Calculated properties

According to HSE06, hexagonal Ni₂Si₃ [P6₃/mmc] has an E_f of -0.4 eV/atom. According to PBEsol, tetragonal Ag₂GaBO₄ [I4̄] has an E_f of -1.3 eV/atom. According to PBEsol, trigonal Ti₂MoVN₄ [P3m1] has an E_f of -1.3 eV/atom. At the LDA level, orthorhombic HfTaC₂ [Pmmn] (remark: doubtful: it includes the strain energy of another functional's geometry) shows an E_f of -0.9 eV/atom. According to LDA, orthorhombic Bi₂O₂Se [Immm] has an E_f of -1.1 eV/atom. In the lab, Bi2O2Se (I4/mmm) shows a formation enthalpy of -437.7 kJ/mol (298 K, temperature dependence of measured decomposition pressure). According to LDA, Cd3Hg2Te5 [R3m] (remark: doubtful: it includes the strain energy of another functional's geometry) has an E_f of -0.3 eV/atom. According to HSE06, Cs2K2OIBr [I4mm] has an E_f of -1.5 eV/atom. According to r2SCAN, orthorhombic BaS₃ [Aea2] has an E_f of -1.3 eV/atom. According to PBEsol, rhombohedral LiCuF₂ [R3̄m] has an E_f of -2.0 eV/atom. At the r2SCAN level, Zr5Zn [P4/mmm] shows an E_f of -0.1 eV/atom. According to r2SCAN, Zr8CuAgGa2 [P422] has an E_f of -0.3 eV/atom. According to PBEsol, Mg3ZnSeTe3 [R3m] has an E_f of -0.8 eV/atom. At the r2SCAN+D3(BJ) level, trigonal In₃As₂Sb [P3m1] (remark: doubtful: it includes the strain energy of another functional's geometry) shows an E_f of -0.3 eV/atom. According to LDA, Y2Sc2AlN5 [R3m] (remark: doubtful: it includes the strain energy of another functional's geometry) has an E_f of -2.2 eV/atom. According to r2SCAN+rVV10, rhombohedral CuGePS [R3m] (remark: doubtful: it includes the strain energy of another functional's geometry) has an E_f of -0.3 eV/atom. According to rVV10, CuAu-ordered CuAlSe2 [P-4m2] has an E_f of -0.5 eV/atom. According to HSE06+D3(BJ), trigonal ordered TaTe₁.₅Se₀.₅ [P3̄m1] has an E_f of -0.5 eV/atom. At the WC level, monoclinic CaPbGa₂O₅ [Cm] (remark: doubtful: it includes the strain energy of another functional's geometry) shows an E_f of -1.9 eV/atom. At the optB88-vdW level, Cs2HgIBr3 [Immm] shows an E_f of -1.4 eV/atom. At the r2SCAN+SOC level, orthorhombic TaZr₂W₂Mo [Amm2] shows an E_f of 0.1 eV/atom. At the BLYP level, rhombohedral SrNiAuZn [R3m] shows an E_f of -0.5 eV/atom. According to PET-OMat-S (machine-learned potential), monoclinic RbScGeBr₂Cl₄ [C2] has an E_f of -1.8 eV/atom. According to MS-PBEl, SrAg2Si2 [I4/mmm] (remark: doubtful: it includes the strain energy of another functional's geometry) has an E_f of -0.3 eV/atom. At the HSE06 level, monoclinic Ca₂HfZrSb₄ [P2/m] shows an E_f of -0.9 eV/atom. According to PET-MAD-S 1.6 (machine-learned potential), AlB3PNAs2 [Cm] has an E_f of 0.0 eV/atom. At the HSE06 level, Li3Rh6Si2Ge [Immm] shows an E_f of -1.0 eV/atom. At the PBEsol level, tetragonal Ba₄CaSc₃Sb₄ [I4̄2m] shows an E_f of -0.8 eV/atom. According to PBEsol, monoclinic In₃AlP₂As₂ [C2] has an E_f of -0.3 eV/atom. According to r2SCAN, tetragonal AgCdSeF [P4/nmm] has an E_f of -1.1 eV/atom. According to r2SCAN+D3(BJ), ZnInGaSe3Te [P1] (remark: doubtful: it includes the strain energy of another functional's geometry) has an E_f of -0.7 eV/atom. At the PET-OMat-S (machine-learned potential) level, K2PtSeS [C2/c] shows an E_f of -0.9 eV/atom. At the PBEsol level, rhombohedral InB₄NAs₄ [R3m] shows an E_f of -0.1 eV/atom.